Simulation summary

Formula & Symmetry & Case & Theory & Remark & Calculated band gap [eV] & experiment \\
\hline
Cd2 Hg4 S3 Se3 & P1, No. 1 & under biaxial strain of +2% in the (010) plane, other dimensions fixed & HSE & - & 0.5 & - \\
Br3 Cl1 I2 Ti2 & Pm, No. 6 & shear strain of +4.5% between the [001] and [010] directions & vdW-DF3-opt1 & - & 0.2 & - \\
Co1 O6 Pb1 Ru1 & P312, No. 149 & -2.25% [0001] uniaxial strain & r²SCAN & - & 0.0 & - \\
Al5 Ta1 & R32, No. 155 & - & HSEsol & - & 0.0 & - \\
corundum-type indium sesquioxide & R$\bar{3}$c, No. 167 & - & DD-RSH-CAM & - & 3.6 & optical gap = 3.08 eV (rhombohedral (corundum-type), from the matched diffraction card and hexagonal indexing, powder, UV-visible absorption) \\
NOBrF4 & I4cm & at 1 GPa & HSE06+D3 & - & 3.1 & - \\
As3 Ga2 In3 P2 & R3m, No. 160 & - & GGA-PBEsol & - & 0.0 & - \\
Co1 Mo4 Nb1 & F$\bar{4}$3m, No. 216 & lattice fixed to that of NbFe$_{4}$Co & HSE & - & 0.0 & - \\
Li2LaSbTe3S & Pm & - & r²SCAN+D3(BJ)+SOC & - & 1.1 & - \\
Fe2 O2 Sc1 Y5 & Amm2, No. 38 & - & HISS & - & 0.0 & - \\
Ca3 O7 V2 & I4/mmm, No. 139 & lattice fixed to that of Sr$_{3}$V$_{2}$O$_{7}$ & PBEsol+DMFT & - & 0.0 & - \\
F6 Ho1 Na1 Rb2 & I4/m, No. 87 & - & HSE & - & 7.7 & - \\
copper trifluoride & C2/m, No. 12 & shear strain of +1.5% between the [010] and [001] directions & PBEsol+DMFT & - & 4.6 & - \\
Al1 Bi1 Ga1 N1 & Pmn2$_{1}$, No. 31 & - & r²SCAN+D3(BJ) & - & 0.0 & - \\
Sr2Al3GaSe8 & Pm & - & HSE & - & 3.6 & - \\
Cd6S2SeTe3 & Cm & - & GGA-PBEsol & - & 0.3 & - \\
I1 Li1 Ni1 O6 & P312, No. 149 & - & LC-ωPBE & - & 8.4 & - \\
Mg1 O6 Sn5 & P4mm, No. 99 & (001) in-plane biaxial strain of +2% & HSE06@PBE & - & 1.2 & - \\
Mn4 Ta5 W1 & P4/mmm, No. 123 & external pressure of 3 GPa & rMS-RPBEl & - & 0.0 & - \\
nickel monogermanide & C2/m, No. 12 & - & r²SCAN & - & 0.0 & - \\
Ag2 Ge1 S4 Sr1 & Pmn2$_{1}$, No. 31 & (100) in-plane biaxial strain of +3% & HSE & - & 2.5 & unstrained Ag2 Ge1 S4 Sr1 (tetragonal): band gap = 1.73 eV \\
C12H16Cl4N2O6Pt & P-1 & at 4 GPa & HSE06+D3(BJ) & - & 2.7 & - \\
dibarium titanate & I4/mmm, No. 139 & - & HSE & - & 3.3 & - \\
NiO & R-3m & - & RS-DDH & doubtful: the step to a band edge, which was taken from another method's bands, may not hold here & 2.9 & band gap = 4.0 eV (powder, O K-edge x-ray emission and absorption) \\